{"formula": "NaAlH4", "sg": "Cmcm", "xc": "r²SCAN", "volume per atom [A^3/atom]": 10.3, "measured": "NaAlH4 (I41/a): volume = 11.92 Å³/atom (diffraction)"}
{"formula": "NaV2Cl6 (sodium vanadium chloride)", "sg": "R3", "xc": "r²SCAN+U", "enthalpy of formation [eV per atom]": -1.59}
{"formula": "RbTlAg2I6 (rubidium thallium silver iodide)", "sg": "P1", "xc": "r²SCAN+rVV10", "enthalpy of formation [eV per atom]": -0.56}
{"formula": "YPtAs", "sg": "P63/mmc", "xc": "r²SCAN", "mass density [g/cm^3]": 9.84, "energy relative to competing phases [meV per atom]": -28, "cohesive energy Ec [eV per atom]": 5.60, "density of states at the Fermi energy [per eV per atom]": 0.233}
{"formula": "Cs2MnF5 (cesium manganese fluoride)", "sg": "P4/mmm", "xc": "HSE", "magnetization M [μ_B/atom]": 0.00}
{"formula": "ClIrTe", "sg": "Pmmn", "xc": "r²SCAN+D4", "calculated Eg [eV]": 0.00}
{"formula": "BrCl3Gd2", "sg": "P3m1", "xc": "r²SCAN+rVV10", "remark": "the magnetic order is undecided", "highest magnetic moment on any atom [μ_B]": 7.30, "magnetization [T]": 1.16, "energy of the lowest non-ferromagnetic order relative to the ferromagnetic state [meV per magnetic atom]": 0.0}
{"formula": "LiFeP (lithium iron phosphide)", "sg": "P4/nmm", "xc": "r²SCAN", "highest magnetic moment on any atom [μ_B]": 2.37, "magnetization [T]": 0.00, "energy of the lowest non-ferromagnetic order relative to the ferromagnetic state [meV per magnetic atom]": -168}
{"formula": "WFe2Co3Al4", "sg": "R-3m", "xc": "r²SCAN", "mass density [g/cm^3]": 8.09, "energy relative to competing phases [meV per atom]": 55, "cohesive energy Ec [eV per atom]": 4.92, "density of states at the Fermi energy [per eV per atom]": 0.30}
{"formula": "ilmenite-type MnNiO3", "sg": "R-3", "xc": "derived from a Pourbaix diagram (r²SCAN+U, with tabulated energies of ions and oxides)", "maximum aqueous decomposition free energy per manganese atom between 0.6 and 1.5 V at pH 14 [eV]": 0.70}
{"formula": "CuMoCl4 (copper molybdenum chloride)", "sg": "P-1", "xc": "r²SCAN+rVV10", "mass density [g/cm^3]": 3.98, "cohesive energy Ec [eV per atom]": 3.59}
{"formula": "NbV3O6", "sg": "R-3", "xc": "r²SCAN+U", "highest magnetic moment on any atom [μ_B]": 2.09, "magnetization [T]": 0.00, "energy of the lowest non-ferromagnetic order relative to the ferromagnetic state [meV per magnetic atom]": -118}
{"formula": "Ca2CdN2", "sg": "I4/mmm", "xc": "r²SCAN+rVV10", "mass density [g/cm^3]": 4.33, "energy relative to competing phases [meV per atom]": -3, "cohesive energy Ec [eV per atom]": 3.80}
{"formula": "Mg2VH6", "sg": "P42/mnm", "xc": "r²SCAN", "mass density [g/cm^3]": 2.05, "energy relative to competing phases [meV per atom]": 31, "cohesive energy Ec [eV per atom]": 2.70}
{"formula": "ThMnCoSi2 (thorium manganese cobalt silicide)", "sg": "I4/mmm", "xc": "r²SCAN", "magnetization M [μ_B/atom]": 0.16}
{"formula": "BrCl3Cs2Zn", "sg": "Pnma", "xc": "HSEsol", "calculated Eg [eV]": 5.81}